Computed values

According to r2SCAN+rVV10, the (331) surface of fcc Ir (Fm-3m) has an E_vac − EF of 5.17 eV. Measurements on Ir (Fm-3m) find a work function of 5.27 eV (thermionic).
At the DFT (r2SCAN) level, MnNi2 (P4/mmm, No. 123) shows a calculated bandgap of 0.00 eV.
At the r2SCAN+rVV10 level, a neutral Se monovacancy in pyrite-type CdSe2 (Pa-3, No. 205) shows a change in net magnetic moment per vacancy of 0.00 Bohr magnetons.
According to the study of adsorption in HSE06+D4 (starting from r2SCAN's structures), the (51-2) surface of Y3Au4Ga7 (C2/m) has a ΔE_ads of H (HSE06-D4) of -0.32 eV, an energy of adsorption of CO from the D4-corrected HSE06 hybrid functional of -0.93 eV and a HSE06-D4 adsorption energy of H relative to that of CO of 0.61 eV.
At the DFT (r2SCAN) level, Y2MgRh2 (P4/mbm) shows a net magnetic moment μ of 0.00 μB/atom.
At the BEEF-vdW level, Zr2Co2Zn (Immm, No. 71) shows a net magnetic moment μ of 0.00 μB/atom.
At the the study of adsorption in HSE06 (starting from r2SCAN's structures) level, the (100) surface of Sc2SiS (I41/amd) (slab: large) shows a ΔE_H* (HSE06) of -0.28 eV.
According to DFT (r2SCAN), CaAl2Si6O16 (P1, No. 1) has a shear modulus μ of 29 GPa and an E of 61 GPa.
At the DFT (r2SCAN) level, NpRu6Ga5 (Cmmm, No. 65) shows an atomic volume of 14.3 Å³ per atom.
According to DD-RSH-CAM with spin-orbit coupling, wurtzstannite copper cadmium germanium sulfide has a calculated bandgap of 2.25 eV. When Cu2CdGeS4 (Pmn21) is measured, the band gap is 2.05 eV (orthorhombic).
At the the Hubbard-I limit (on PBEsol, with multiplets scaled to measurement) level, LiSmCu2P2 (P-3m1, No. 164) shows a valence of the f ion in the Hubbard-I limit of 3 and a Hubbard-I charge-transfer energy ΔCT (filled bands → f shell) of 1.5 eV.
At the an optimally tuned hybrid (PBE-based) level, ordered BeTe0.5Se0.5 (I-42d, No. 122) shows an optimally tuned short-range exact-exchange fraction of 36.2 % and a second central moment of the Wannier function used in the tuning procedure of 2.88 Å².
At the r2SCANh level, Hf8Sn7O28(CO4) (Fmmm, No. 69) shows a net magnetic moment μ of 0.00 μB/atom.
According to r2SCAN+rVV10, a (331) slab of Hf2CoIn (Fm-3m, No. 225) has an E_vac − EF of 4.32 eV.
According to DFT-PBEsol, a (10-12) slab of Y3In (P63/mmc, No. 194) has a surface energy of 1.16 J/m2.
At the hybrid DFT (HSE06) level, delta-Lu4Hf3O12 shows a calculated bandgap of 6.04 eV.